Simulation summary

Crystal  Symmetry  Case  Functional  Remark  Calculated band gap [eV]  measured
NbNa<sub>3</sub>O<sub>8</sub>  I-42m  (001)-plane biaxial strain: +2%  HSE06@PBE  -  5.07  -
MoHfN<sub>2</sub>  C2/m  -  vdW-DF-cx  -  0.00  -
ZnSnMg<sub>6</sub>Se<sub>8</sub>  C2/m  -  HSE06@PBE  -  0.78  -
ZnPbSe<sub>2</sub>  P3m1  -  rVV10  -  0.48  -
ordered Ge<sub>0.5</sub>Si<sub>0.5</sub>O<sub>2</sub>  I4<sub>1</sub>md  -  GW (G₀W₀@PBE)  -  5.90  -
CaZrTa2O8  C2  -1.5% biaxial strain in the (100) plane  DFT (PBEsol)  -  3.56  -
Ga<sub>5</sub>InTe<sub>5</sub>Se  -  sheet  DFT (PBEsol)  -  1.43  -
CdI2-type hafnium disulphide  -  under +2.25% shear between [1-100] and [11-20]  GW (G₀W₀@PBE)  -  1.77  unstrained HfS2 (P-3m1): band gap = 1.9 eV
Ni<sub>3</sub>CoHf<sub>2</sub>Si<sub>4</sub>  C222  (001)-plane biaxial strain: +1.5%  DFT (PBE)  -  0.00  -
TiSi<sub>2</sub>GeO<sub>8</sub>  P-1  external pressure of 8 GPa  DFT (r2SCAN)  -  2.24  -
KCO2  C2/m  -  DFT (PBEsol)  -  3.32  -
MoZrTi<sub>2</sub>C<sub>4</sub>  C2/m  (001) plane strained biaxially by +2.25%, remaining dimensions unchanged  DFT (PBEsol)  -  0.00  -
Ir<sub>2</sub>Sr  Fd-3m  uniaxially strained by -2.4% along [111]  optB88-vdW  -  0.00  unstrained Ir2Sr (Laves, Fd-3m): band gap = 0 eV (a metal, no gap)
cubic perovskite LaScO3  Pm-3m  -  GW (G₀W₀@PBE)  -  3.54  LaScO3 (Pnma): band gap = 6.0 eV (onset of optical conductivity)
ordered Mg<sub>0.5</sub>Cd<sub>0.5</sub>C<sub>6</sub>  P6/mmm  -  DFT (PBE)  doubtful: it relaxed to a cell whose proportions differ from the given one's by over 8%  0.00  -
Mn6SiSnC2  P4/mmm  -1.2% biaxial strain in the (001) plane  DFT (PBEsol)  -  0.00  -
HgCd<sub>2</sub>SeTe<sub>2</sub>  I-4m2  -  DFT-LDA  -  0.00  -
cubic lead hafnate  -  -  HSE06@PBE  -  3.52  PbHfO3 (perovskite, Pbam): band gap = 3.4 eV (optical measurement)
3C-silicon carbide  F-43m  (001)-plane biaxial strain: +1%  DFT-LDA  -  1.16  unstrained SiC (3C, F-43m): band gap = 2.4 eV (300 K)
Ba2ZrTiO6  Fm-3m  -1.5% uniaxial strain along [111], other dimensions held  GW (G₀W₀@PBE)  -  3.72  unstrained Ba2ZrTiO6 (alloy, Pm-3m): band gap = 3.3 eV (diffuse reflectance)
RbAu  Pm-3m  -  DFT (r2SCAN)  -  0.49  -
Ni2GeSi  Pmc21  -1.5% biaxial strain in the (001) plane  DFT (PBE)  -  0.00  -
HfZr2TiSe8  P2/m  -  r2SCAN+D3(BJ)  -  0.30  -
NbLi<sub>2</sub>AsO<sub>6</sub>  R3  uniaxially strained by +1.5% along [0001]  HSE06@PBE  -  4.78  -
GaN (gallium(III) nitride)  -  -  HSE06@PBE  -  3.21  band gap = 3.42 eV (direct)
Y2AlN3  I4/mmm  -  PBE0@PBE  -  2.25  -
ordered ScIn<sub>0.5</sub>Ga<sub>0.5</sub>O<sub>3</sub>  R3  +2.4% uniaxial deformation along [11-20], cell otherwise fixed  DFT-LDA  -  3.01  -
PdK<sub>2</sub>H<sub>4</sub>  I4/mmm  -  DFT (r2SCAN)  -  3.03  -
ordered SrZr<sub>0.5</sub>Ti<sub>0.5</sub>O<sub>3</sub>  P4/mmm  -  PBE0  -  4.52  -
ordered Mg<sub>0.25</sub>Cd<sub>0.25</sub>Zn<sub>0.5</sub>Te  Cm  (001)-plane biaxial strain: -1.5%  DFT (PBEsol)  -  1.23  -
ordered In<sub>0.375</sub>Ga<sub>0.625</sub>Te<sub>0.375</sub>Se<sub>0.625</sub>  P3m1  (11-20)-plane biaxial strain: +1.6%  r2SCAN+D3(BJ)  doubtful: the gap is so narrow that the bands may be crossed or inverted  0.12  -
YKS<sub>2</sub>  R-3m  external pressure of 2 GPa  DFT (PBE)  -  2.28  YKS2 (R-3m): band gap = 4.01 eV (doped, band edge in photoluminescence excitation)